Computed values

At the PBEsol level, Ti₅Ir (Cmmm) shows a theoretical bandgap energy of 0.00 eV.
According to vdW-DF, SrMg₅Bi₄ (P3̄m1) (remark: doubtful: the gap is so narrow that the bands may be crossed or inverted) has a theoretical bandgap energy of 0.07 eV.
According to HSE06, NaLiMgSe2 (I-4m2) has a theoretical bandgap energy of 2.77 eV.
According to rVV10, Al2S3 (C2/m) has a lowest optical-branch frequency at the BZ center (negative for an imaginary mode) of 66.25 cm-1.
At the HSE06 level, HfRuFeSi (Imm2) shows a volume of 13.6 Å3/atom.
At the PET-MAD-S 1.6+D3(BJ) (machine-learned potential) level, LaFClI (R3m) (+1.5% biaxial strain in the (0001) plane) shows a lowest optical-branch frequency at the BZ center (negative for an imaginary mode) of 76.76 cm-1.
According to revTPSS, MgZn₂SeTe₂ (P3m1) has a volume of 28.0 Å3/atom.
According to r2SCAN, WZ indium phosphide (ε = -2.4% along [112̄0], all other strain components zero) (remark: without LO-TO splitting) has a highest Γ-point phonon frequency of 341 cm-1. In the lab, unstrained InP (zinc blende (B3), F-43m) shows a highest zone-centre phonon of 306.9 cm⁻¹ (confocal micro-Raman).
At the HSE06 level, rhombohedral BiAlO₃ (+2.4% (112̄0) biaxial strain, out-of-plane dimension fixed) shows a theoretical Eg (direct) of 4.245 eV.
According to LDA, L12 Pt₃Al (+1.6% (110) biaxial strain) has a lowest optical-branch frequency at the BZ center (negative for an imaginary mode) of 93.47 cm-1.
According to HSE06, Mg3Zr (Cmmm) has a N(E) within ~0.2 eV of EF of 0.579 states/eV per atom and an average Fermi velocity of 5.130 10⁵ m/s.
At the HSE06 level, ordered Sn₀.₅Ge₀.₂₅Si₀.₂₅ (P3m1) (+0.75% (112̄0) biaxial strain) shows a theoretical bandgap energy of 0.00 eV.
According to PBEsol, CoNi₃Al₂ (P2/m) has an isotropic aggregate VP of 6.346 km s⁻¹, a transverse sound velocity vt of the polycrystalline aggregate of 3.245 km s⁻¹ and a Debye temperature from elastic wave velocities of 483.4 K.
According to r2SCAN, LaCdSi (I4₁md) (at the lattice parameters of LaAgSi) (remark: without LO-TO splitting) has a highest Γ-point phonon frequency of 332 cm-1.
According to HSE06, indium monoxide (I4/mmm) (-1% (001) biaxial strain) has a theoretical Eg (direct) of 1.791 eV.
At the PET-OMat-S (machine-learned potential) level, IrNiSb (P4/nmm) (remark: doubtful: the cell is unstable against strain in DFT) shows an elastic constant C11 of 199.5 GPa, an elastic constant C12 of 164.2 GPa, an elastic constant C13 of 157.2 GPa, an elastic constant C33 of 236.7 GPa and an elastic constant C44 of -32.79 GPa.